Calculations on BaCa₈As₅P in #1 with HSE06 (remark: doubtful: it includes the strain energy of another functional's geometry) yield a mixing energy relative to BaCa₈As₆ and BaCa₈P₆ in the R-3 structure of 1.083 meV/atom.
Calculations on Nb₂VRh in #123 (under biaxial strain of +3% in the (001) plane) with WC yield a volume of 15.9 Å³/atom.
Calculations on La2AsTe in R3m with r2SCAN yield a volume of 32.2 Å³/atom.
With MACE-MPA-0 (machine-learned potential), we obtain for Hg₂Ag₃ in #12 a volume of 19.8 Å³/atom.
With optPBE-vdW, we obtain for Ti₃Cu₂ in #139 (at 2 GPa) a volume of 14.8 Å³/atom.
With PBEsol, we obtain for K₂Li₄BiSb in #25 (remark: doubtful) a static dielectric constant κ of 12.1.
In the lab, PbZrO3 (Pbam) shows a volume of 14.27 Å³/atom (100 K, diffraction). With MS0, we obtain for PbZrO₃ in #8 a volume of 14.6 Å³/atom.
With PBEsol, we obtain for Hf₆Al₃CN₂ in #12 a formation energy of -0.99 eV per atom.
Calculations on Mg₄Bi₆O₁₃ in #38 with HISS yield a calculated E_gap of 3.56 eV.
With HSE06, we obtain for MgPb₅SSe₅ in #10 (biaxially strained by +4.5% in the (001) plane, cell otherwise fixed) a calculated direct gap Eg,dir of 1.107 eV, a strain energy of 33.28 meV/atom and a direction-averaged in-plane stress σip (positive for tension) of 3.788 GPa.
Calculations on Sr₂PdCuN in #123 with HSE06 yield a volume of 21.0 Å³/atom.
Calculations on antiperovskite Sc3InN in Pm-3m (-2.4% uniaxial strain along [110]) with PET-OMat-S (machine-learned potential) yield a frequency of the lowest Γ-point optical mode (negative values denote imaginary frequencies) of 143.6 cm⁻¹.
Calculations on TiWC in #109 with optB86b-vdW yield a formation energy of -0.45 eV per atom.
With HSE06, we obtain for RuIr₂Ag in #156 a volume of 14.6 Å³/atom.
Calculations on Au₂AgAl in #166 with MACE-MPA-0 (machine-learned potential) yield a formation energy of -0.19 eV per atom.
With HISS, we obtain for Ca2Nb2O7 in Cmc21 (on the lattice of Sr2Nb2O7) a calculated direct gap Eg,dir of 5.404 eV.
Calculations on tI16-B₂CO (at 10 GPa) with vdW-DF2 yield a volume of 6.5 Å³/atom.
With PET-OMat-S (machine-learned potential), we obtain for Sn₂GePb₅ in #160 a formation energy of 0.24 eV per atom.
With PET-OMAD-S (machine-learned potential), we obtain for TiNiCuAl in #216 a frequency of the lowest Γ-point optical mode (negative values denote imaginary frequencies) of 122.7 cm⁻¹.
With TASK, we obtain for Cu2MnSiSe4 in I-42m (on the lattice of Cu2CdSiSe4) a total magnetic moment per atom of 0.62 μ_B/atom.
Calculations on LaNiPdAs₂ in #119 (under biaxial strain of +1% in the (110) plane) with HSE06 yield a calculated E_gap of 0.00 eV.
With PBEsol, we obtain for Pb7Sn3 in C2/m a shortest Pb nearest-neighbour distance of 3.361 Å and a maximum distance from Pb to its first-shell neighbors of 3.497 Å.
With MACE-MPA-0 (machine-learned potential), we obtain for YPdZn₄ in #160 a frequency of the lowest Γ-point optical mode (negative values denote imaginary frequencies) of 71.67 cm⁻¹.
Calculations on Rb₂NaLiZn₂O₄ in #8 with r2SCAN yield an average ε∞ of 3.278 and an isotropically averaged refractive index n(λ → ∞) of 1.810.